First-principles data

DFT (LDA) predicts that orthorhombic ordered Cd0.375Zn0.625 (space group Pmm2) (at 3 GPa) (remark: doubtful: it relaxed to a cell whose proportions differ from the given one's by over 8%) has a DOS within ~0.2 eV of E_F of 0.217 states/eV per atom.

DFT (LDA) gives rhombohedral ordered Ga0.8Al0.2P (space group R3m) (-0.75% biaxial strain in the (0001) plane) a hole effective mass m_h* harmonically averaged over directions of 0.237 m0, a ΔE vs. the undeformed cell of 1.535 meV/atom and a mean in-plane stress (negative in compression) of -1.571 GPa.

As measured, CdTe (F-43m) has a volume of 34.01 Å³/atom (diffraction). DFT (PBEsol) gives hexagonal CdTe (cadmium telluride) (space group P63mc) a mean atomic volume of 33.9 Å³/atom.

DFT (PBEsol) gives monoclinic ZnCdSi2O6 (space group Cm) (+0.75% biaxial strain in the (010) plane) an a of 11.62 angstrom, a b of 2.822 angstrom, a lattice constant c of 6.013 angstrom, a mass density of 5.634 g/cm3, an average nearest-neighbor distance ⟨d_NN⟩ of 1.835 angstrom and a shortest Zn–neighbor distance in the first coordination shell of 1.940 angstrom.

LAK predicts that monoclinic LiAuI4 (lithium gold iodide) (space group P21/c) (+1.5% biaxial strain in the (001) plane) has a m_e* of 0.84 m0.

RPBE predicts that rhombohedral Sb (space group R-3m) (remark: doubtful: the k-mesh, or the interpolation on it, may be too coarse) has a DOS within ~0.2 eV of E_F of 0.070 states/eV per atom.

Experiment gives Mn (body-centred cubic) a density of 7.43 g/cm³. DFT (LDA) predicts that cubic Mn (space group Fm-3m) has a mass density of 9.036 g/cm3, an average nearest-neighbor distance ⟨d_NN⟩ of 2.426 angstrom, an a of 3.431 angstrom and an avg. NN distance at the Mn site (12 neighbors) of 2.426 angstrom.

PBE+SOC gives trigonal HfTiVN3 (hafnium titanium vanadium nitride) (space group P3m1) (remark: doubtful) a DOS within ~0.2 eV of E_F of 0.508 states/eV per atom.

DFT (PBEsol) predicts that orthorhombic BaSrTi2O6 (barium strontium titanium oxide) (space group Pmm2) (+2.4% uniaxial strain along [001], other dimensions held) (remark: doubtful) has a hole effective mass m_h* harmonically averaged over directions of 1.213 m0.

DFT (PBEsol) gives trigonal Mg3SbBi (space group P3m1) (+1.6% biaxial strain in the (0001) plane, other dimensions held) an average nearest-neighbor distance ⟨d_NN⟩ of 2.946 angstrom, a shortest Bi–neighbor distance in the first coordination shell of 2.917 angstrom and a longest Bi bond length in the first coordination shell of 3.158 angstrom.

DFT (PBE) predicts that tetragonal Cu2InGaTe4 (copper indium gallium telluride) (space group I-4) has a mean atomic volume of 29.8 Å³/atom.

DFT (r2SCAN) predicts that cubic PtMnSi (platinum manganese silicide) (space group F-43m) (remark: without LO-TO splitting) has a maximum zone-center phonon frequency (no LO-TO splitting) of 249 cm^-1.